First-principles data

cubic Nb₃Sn / RPBE / isotropic shear modulus: 27.2 GPa / isotropic modulus of elasticity E: 77.0 GPa / orientation-averaged Poisson's ratio: 0.418 / elastic constant C11: 203 GPa / elastic constant C12: 132 GPa / elastic constant C13: 132 GPa [measured: Young's modulus 130 GPa (A15, polycrystal, 300 K, reacted layer, about 1-2 at.% Cu, slightly Sn-poor, vibrating reed), C11 253.8 GPa (single crystal, 300 K, 24.5 at.% Sn, ultrasonic), C12 112.4 GPa (single crystal, 300 K, 24.5 at.% Sn, ultrasonic)]
jacobsite (MnFe₂O₄) / vdW-DF-cx / isotropic shear modulus: 47.8 GPa / isotropic modulus of elasticity E: 131 GPa / orientation-averaged Poisson's ratio: 0.365 / elastic constant C11: 203 GPa / elastic constant C12: 140 GPa / elastic constant C13: 140 GPa
copper indium telluride (CuInTe₂) (I4̄2d) / revPBE+D3 / isotropic shear modulus: 19.2 GPa / isotropic modulus of elasticity E: 51.2 GPa / orientation-averaged Poisson's ratio: 0.333 / elastic constant C11: 66.6 GPa / elastic constant C12: 44.1 GPa / elastic constant C13: 43.3 GPa [measured: Young's modulus 64 GPa (chalcopyrite, ultrasound), Poisson's ratio 0.313]
rock-salt AgCl (Fm-3m) / DFT-r2SCAN / isotropic shear modulus: 8.49 GPa / isotropic modulus of elasticity E: 24.1 GPa / orientation-averaged Poisson's ratio: 0.422 / elastic constant C11: 71.1 GPa / elastic constant C12: 41.4 GPa / elastic constant C13: 41.4 GPa [measured: shear modulus 7.099 GPa (face centered cubic), Young's modulus 20 GPa, Poisson's ratio 0.4 (face centered cubic), C11 58.6 GPa (295 K), C12 36 GPa (NaCl structure)]
Mn3O4 (I41/amd) / PBE+U / isotropic shear modulus: 46.1 GPa / isotropic modulus of elasticity E: 122 GPa / orientation-averaged Poisson's ratio: 0.328 / elastic constant C11: 238 GPa / elastic constant C12: 69.2 GPa / elastic constant C13: 85.7 GPa
chalcopyrite CuGaSe₂ / rev-vdW-DF2 / isotropic shear modulus: 27.8 GPa / isotropic modulus of elasticity E: 72.7 GPa / orientation-averaged Poisson's ratio: 0.308 / elastic constant C11: 86.4 GPa / elastic constant C12: 52.0 GPa / elastic constant C13: 51.8 GPa
α-AgGaO₂ / r2SCAN+rVV10 / isotropic shear modulus: 48.3 GPa / isotropic modulus of elasticity E: 132 GPa / orientation-averaged Poisson's ratio: 0.367 / elastic constant C11: 268 GPa / elastic constant C12: 96.9 GPa / elastic constant C13: 83.5 GPa
orthorhombic CsPbBr3 (Pnma) / DFT-HSE06 / isotropic shear modulus: 7.00 GPa / isotropic modulus of elasticity E: 18.6 GPa / orientation-averaged Poisson's ratio: 0.328 / elastic constant C11: 28.2 GPa / elastic constant C12: 10.6 GPa / elastic constant C13: 16.8 GPa [measured: Young's modulus 15.8 GPa]
O'3-NaNiO₂ (C2/m) / PBE+D3 / isotropic shear modulus: 70.1 GPa / isotropic modulus of elasticity E: 176 GPa / orientation-averaged Poisson's ratio: 0.256 / elastic constant C11: 179 GPa / elastic constant C12: 89.6 GPa / elastic constant C13: 61.6 GPa
hcp Sc / DFT-PBE / isotropic shear modulus: 32.0 GPa / isotropic modulus of elasticity E: 80.4 GPa / orientation-averaged Poisson's ratio: 0.254 / elastic constant C11: 101 GPa / elastic constant C12: 37.8 GPa / elastic constant C13: 28.1 GPa [measured: shear modulus 29.1 GPa (hexagonal), Young's modulus 78 GPa (polycrystal, 298 K), Poisson's ratio 0.279 (hcp, α, 298 K), C11 99.3 GPa (hcp, single crystal, 298 K), C12 39.7 GPa (single crystal), C13 29.4 GPa (295 K, measured values compiled by Hearmon)]
α-CsCl (Pm3̄m) / HSEsol / isotropic shear modulus: 11.1 GPa / isotropic modulus of elasticity E: 27.8 GPa / orientation-averaged Poisson's ratio: 0.255 / elastic constant C11: 38.5 GPa / elastic constant C12: 9.1 GPa / elastic constant C13: 9.1 GPa [measured: shear modulus 10.1 GPa, Young's modulus 25 GPa, Poisson's ratio 0.264 (isotropic value compiled from measured elastic data), C11 36.4 GPa (cubic, 298 K), C12 9.2 GPa (CsCl structure, single crystal, 298 K, adiabatic, ultrasonic)]
colquiriite-type LiSrAlF₆ / revPBE+D3 / isotropic shear modulus: 30.0 GPa / isotropic modulus of elasticity E: 76.8 GPa / orientation-averaged Poisson's ratio: 0.281 / elastic constant C11: 96.8 GPa / elastic constant C12: 35.1 GPa / elastic constant C13: 42.1 GPa [measured: Young's modulus 109 GPa (trigonal, 300 K)]
cubic CsPbCl3 (Pm-3m) / revTPSS / isotropic shear modulus: 9.47 GPa / isotropic modulus of elasticity E: 24.9 GPa / orientation-averaged Poisson's ratio: 0.314 / elastic constant C11: 52.1 GPa / elastic constant C12: 7.3 GPa / elastic constant C13: 7.3 GPa [measured: shear modulus 5.67 GPa (cubic perovskite, 323 K, Hill average of single-crystal constants, pulse ultrasonic elastic constants), Poisson's ratio 0.373 (cubic perovskite, single crystal, 323 K, isotropic Hill average from single-crystal elastic constants, ultrasonic pulse)]
NiCr2O4 (Fd-3m) / r2SCANh / isotropic shear modulus: 66.5 GPa / isotropic modulus of elasticity E: 179 GPa / orientation-averaged Poisson's ratio: 0.348
zinc-blende BAs / DFT-r2SCAN / isotropic shear modulus: 137 GPa / isotropic modulus of elasticity E: 310 GPa / orientation-averaged Poisson's ratio: 0.133 / elastic constant C11: 289 GPa / elastic constant C12: 66.6 GPa / elastic constant C13: 66.6 GPa [measured: shear modulus 128 GPa (zincblende, single crystal, averaged), Young's modulus 388 GPa (cubic, single crystal), Poisson's ratio 0.22 (cubic), C11 291 GPa (single crystal, 295 K, picosecond interferometry), C12 79.5 GPa (cubic, single crystal, 298 K)]
GdAlO3 perovskite (Pnma) / optB86b-vdW / isotropic shear modulus: 115 GPa / isotropic modulus of elasticity E: 288 GPa / orientation-averaged Poisson's ratio: 0.252 / elastic constant C11: 290 GPa / elastic constant C12: 120 GPa / elastic constant C13: 120 GPa [measured: shear modulus 120 GPa (perovskite, isotropic aggregate value)]
rock-salt BaSe (Fm-3m) / r2SCAN+D3 / isotropic shear modulus: 23.6 GPa / isotropic modulus of elasticity E: 59.2 GPa / orientation-averaged Poisson's ratio: 0.255 / elastic constant C11: 94.0 GPa / elastic constant C12: 13.5 GPa / elastic constant C13: 13.5 GPa
TiOCl (Pmmn) / vdW-DF3-opt2 / isotropic shear modulus: 32.5 GPa / isotropic modulus of elasticity E: 77.9 GPa / orientation-averaged Poisson's ratio: 0.198 / elastic constant C11: 152 GPa / elastic constant C12: 5.2 GPa / elastic constant C13: 17.7 GPa
spinel MnV₂O₄ / r2SCAN+rVV10 / isotropic shear modulus: 46.1 GPa / isotropic modulus of elasticity E: 127 GPa / orientation-averaged Poisson's ratio: 0.383 / elastic constant C11: 219 GPa / elastic constant C12: 163 GPa / elastic constant C13: 163 GPa
ulexite (NaCaB₅O₆(OH)₆·5H₂O) / revPBE+D3 / isotropic shear modulus: 18.4 GPa / isotropic modulus of elasticity E: 47.3 GPa / orientation-averaged Poisson's ratio: 0.284 / elastic constant C11: 77.3 GPa / elastic constant C12: 16.6 GPa / elastic constant C13: 18.1 GPa
spinel-type K₂Cd(CN)₄ / r2SCAN+rVV10 / isotropic shear modulus: 2.33 GPa / isotropic modulus of elasticity E: 6.71 GPa / orientation-averaged Poisson's ratio: 0.439 / elastic constant C11: 22.8 GPa / elastic constant C12: 16.2 GPa / elastic constant C13: 16.2 GPa
monazite-(Nd) (NdPO₄) / RPBE / isotropic shear modulus: 45.2 GPa / isotropic modulus of elasticity E: 117 GPa / orientation-averaged Poisson's ratio: 0.293 / elastic constant C11: 213 GPa / elastic constant C12: 68.1 GPa / elastic constant C13: 74.4 GPa [measured: shear modulus 61 GPa (monazite), Young's modulus 157 GPa (polycrystal)]
chromium gallium carbide (Cr₂GaC) (P6₃/mmc) / rVV10 / isotropic shear modulus: 109 GPa / isotropic modulus of elasticity E: 268 GPa / orientation-averaged Poisson's ratio: 0.227 / elastic constant C11: 294 GPa / elastic constant C12: 74.5 GPa / elastic constant C13: 109 GPa
fcc Ca (Fm3̄m) / DFT-HSE06 / isotropic shear modulus: 9.87 GPa / isotropic modulus of elasticity E: 24.8 GPa / orientation-averaged Poisson's ratio: 0.257 / elastic constant C11: 22.6 GPa / elastic constant C12: 14.2 GPa / elastic constant C13: 14.2 GPa [measured: shear modulus 7.36 GPa (fcc, 298 K, annealed), Young's modulus 20 GPa (fcc), Poisson's ratio 0.31 (fcc, polycrystal, derived from measured elastic moduli), C11 22.8 GPa (single crystal), C12 18.22 GPa (inelastic neutron scattering)]
cubic Na₂S / DFT (LDA) / isotropic shear modulus: 20.1 GPa / isotropic modulus of elasticity E: 50.4 GPa / orientation-averaged Poisson's ratio: 0.250 / elastic constant C11: 61.0 GPa / elastic constant C12: 19.8 GPa / elastic constant C13: 19.8 GPa [measured: C11 81.4 GPa (antifluorite), C12 33.4 GPa (antifluorite)]
Tl (P6₃/mmc) / r2SCAN+rVV10 / isotropic shear modulus: 6.73 GPa / isotropic modulus of elasticity E: 19.0 GPa / orientation-averaged Poisson's ratio: 0.414 / elastic constant C11: 42.6 GPa / elastic constant C12: 34.8 GPa / elastic constant C13: 30.2 GPa [measured: shear modulus 2.66 GPa, Young's modulus 7.89 GPa, Poisson's ratio 0.454 (hcp), C11 40.8 GPa (single crystal, 300 K, ultrasonic pulse-echo), C12 35.4 GPa (alpha, hcp, single crystal, 295 K, adiabatic), C13 29.9 GPa (α-Tl, hcp)]
cesium silver bismuth bromide (Cs₂AgBiBr₆) (Fm3̄m) / vdW-DF2 / isotropic shear modulus: 7.74 GPa / isotropic modulus of elasticity E: 20.7 GPa / orientation-averaged Poisson's ratio: 0.335 / elastic constant C11: 35.1 GPa / elastic constant C12: 13.7 GPa / elastic constant C13: 13.7 GPa [measured: Young's modulus 22.6 GPa, C11 40.2 GPa (single crystal, 293 K, Brillouin light scattering), C12 19.4 GPa (single crystal, 293 K, Brillouin light scattering)]
face-centered cubic Rh / DFT-r2SCAN / isotropic shear modulus: 162 GPa / isotropic modulus of elasticity E: 409 GPa / orientation-averaged Poisson's ratio: 0.260 / elastic constant C11: 447 GPa / elastic constant C12: 202 GPa / elastic constant C13: 202 GPa [measured: shear modulus 147 GPa (fcc, 298 K, annealed), Young's modulus 378 GPa (fcc, 293 K, dynamic), Poisson's ratio 0.27, C11 413 GPa (fcc, 300 K), C12 194 GPa (single crystal)]
scheelite LiLuF₄ / r2SCAN+D4 / isotropic shear modulus: 35.8 GPa / isotropic modulus of elasticity E: 95.5 GPa / orientation-averaged Poisson's ratio: 0.332 / elastic constant C11: 140 GPa / elastic constant C12: 60.6 GPa / elastic constant C13: 69.2 GPa
rubidium copper chloride (Rb₂CuCl₄) (Cmce) / HSE06+D3 / isotropic shear modulus: 8.35 GPa / isotropic modulus of elasticity E: 22.1 GPa / orientation-averaged Poisson's ratio: 0.325 / elastic constant C11: 51.4 GPa / elastic constant C12: 13.1 GPa / elastic constant C13: 13.2 GPa
LiGaO2 (Pna21) / rev-vdW-DF2 / isotropic shear modulus: 47.1 GPa / isotropic modulus of elasticity E: 120 GPa / orientation-averaged Poisson's ratio: 0.276 / elastic constant C11: 169 GPa / elastic constant C12: 68.9 GPa / elastic constant C13: 52.1 GPa
orthorhombic CoP / vdW-DF2 / isotropic shear modulus: 77.1 GPa / isotropic modulus of elasticity E: 193 GPa / orientation-averaged Poisson's ratio: 0.252 / elastic constant C11: 253 GPa / elastic constant C12: 79.0 GPa / elastic constant C13: 80.6 GPa